Within PW91, ordered Zr0.5Ti0.5Si (space group Pmn21) (-4.5% biaxial strain in the (001) plane) is found to have a calculated band gap of 0.00 eV.
Within PET-MAD-S 1.6+D3(BJ) (machine-learned potential), Cd5PbS3Se3 (space group Cm) is found to have a volume of 27.8 Å³/atom.
In experiments on Mg0.25Zn0.75S (alloy, P63mc), the band gap is 3.95 eV (film, 300 K, optical transmission). ordered Mg0.25Zn0.75S (space group P3m1) (+3% biaxial strain in the (0001) plane) was studied in MS2, where its calculated band gap equals 2.59 eV.
BiAuCl4 (space group C2/m) was studied in PET-MAD-S 1.6+D3(BJ) (machine-learned potential), where its volume equals 27.7 Å³/atom.
cubic SnSrO3 was studied in CHGNet 0.3.0 (machine-learned potential), where its shear modulus (Hill average) equals 68.88 GPa, its Young's modulus (Hill average) equals 180.5 GPa, its elastic constant C11 equals 279.6 GPa, its elastic constant C12 equals 97.88 GPa, its elastic constant C44 equals 57.15 GPa and its Poisson's ratio (Hill average) equals 0.310.
Al2NiTa (space group I-4m2) (-4.5% uniaxial strain along [001], other dimensions held) was studied in DFT-PBE, where its mean distance to the nearest neighbour equals 2.692 Å, its shortest distance from Ta to its first shell of neighbours equals 2.692 Å and its longest distance from Ta to its first shell of neighbours equals 2.725 Å.
NbTiCN (space group R3m) was studied in DFT-PBEsol, where its density equals 6.782 g/cm³, its mean distance to the nearest neighbour equals 2.146 Å, its lattice constant a equals 3.060 Å, its lattice constant c equals 15.11 Å and its mean distance from the Ti site to its 6 nearest neighbours equals 2.144 Å.
TiHf2N3 (space group Immm) (-1.5% biaxial strain in the (010) plane) was studied in DFT-PBEsol, where its lattice constant a equals 3.078 Å, its lattice constant b equals 4.439 Å, its lattice constant c equals 9.213 Å, its density equals 11.79 g/cm³, its mean distance to the nearest neighbour equals 2.158 Å and its shortest distance from Ti to its first shell of neighbours equals 2.151 Å.
Within DFT-PBE, ordered Cd0.5Hg0.5Se (space group P-4m2) (+1% biaxial strain in the (001) plane) is found to have a lowest optical phonon at the zone centre (negative if imaginary) of 30.00 cm⁻¹.
TaAlO4 (space group P-4m2) was studied in DFT-r2SCAN (remark: doubtful: it includes the strain energy of another functional's geometry), where its formation energy equals -3.01 eV/atom.
GeSi2O6 (space group C2) (+1.5% uniaxial strain along [010]) was studied in DFT-PBE, where its energy relative to the unstrained cell equals 0.455 meV/atom and its uniaxial stress, positive in tension equals 1.056 GPa.
When unstrained InP (zinc blende (B3), F-43m) is measured, the highest zone-centre phonon is 306.9 cm⁻¹ (confocal micro-Raman). WZ InP (+1.6% uniaxial strain along [1-100], other dimensions held) was studied in Vashishta (force field) (remark: without LO-TO splitting), where its highest zone-center phonon frequency equals 350 cm-1.
Within DFT-PBE, Ge2Si (space group C2/m) (+0.5% biaxial strain in the (001) plane) is found to have a lowest optical phonon at the zone centre (negative if imaginary) of 86.46 cm⁻¹.
Within MACE-MPA-0 (machine-learned potential), ordered PtNiGe0.5Si1.5 (space group Pm) (-2% biaxial strain in the (100) plane) is found to have an energy relative to the unstrained cell of 7.498 meV/atom and a mean in-plane stress, positive in tension of -4.336 GPa.
Within DFT-PBE, a two-dimensional structure of Y2Se3 is found to have an electron affinity of 4.56 eV.
Within DFT-PBEsol, ScBN2 (space group Pmn21) (on the lattice of InBN2) is found to have a mean distance to the nearest neighbour of 1.689 Å and a mean distance from the Sc site to its 4 nearest neighbours of 2.237 Å.
LiInTe (space group Pnma) was studied in DFT-PBEsol, where its hole mass (harmonic mean over directions) equals 0.310 m_e.
Experimentally, Ni (Fm-3m) has a volume of 10.94 Å³/atom (diffraction). Within PET-OMat-S (machine-learned potential), fcc Ni is found to have a volume of 10.8 Å³/atom.
Sn2Ag2Ni3Pd (space group Pm) was studied in SevenNet-0 (machine-learned potential), where its bulk modulus equals 121 GPa.
A sheet of WMoS4 (+4% biaxial strain in its plane) was studied in GFN1-xTB (tight binding) (remark: without LO-TO splitting), where its highest zone-center phonon frequency equals 406 cm-1.
ordered Ge0.0625Si0.9375 (space group P3m1) was studied in DFT-PBEsol, where its lattice constant a equals 3.836 Å, its lattice constant c equals 25.35 Å, its density equals 2.538 g/cm³, its mean distance to the nearest neighbour equals 2.354 Å, its shortest distance from Ge to its first shell of neighbours equals 2.369 Å and its longest distance from Ge to its first shell of neighbours equals 2.407 Å.
Measurements on CuAu3 (Pm-3m) find a volume of 15.76 Å³/atom (diffraction). Within DFT (LDA), L12 CuAu3 is found to have a volume of 15.5 Å³/atom.
W3CP2 (space group R32) was studied in BLYP, where its density of states within about 0.2 eV of the Fermi level equals 0.448 states/eV per atom.
Within PBE+D3(BJ), NbOI2 (space group C2) (-1% uniaxial strain along [001]) is found to have a volume of 26.6 Å³/atom.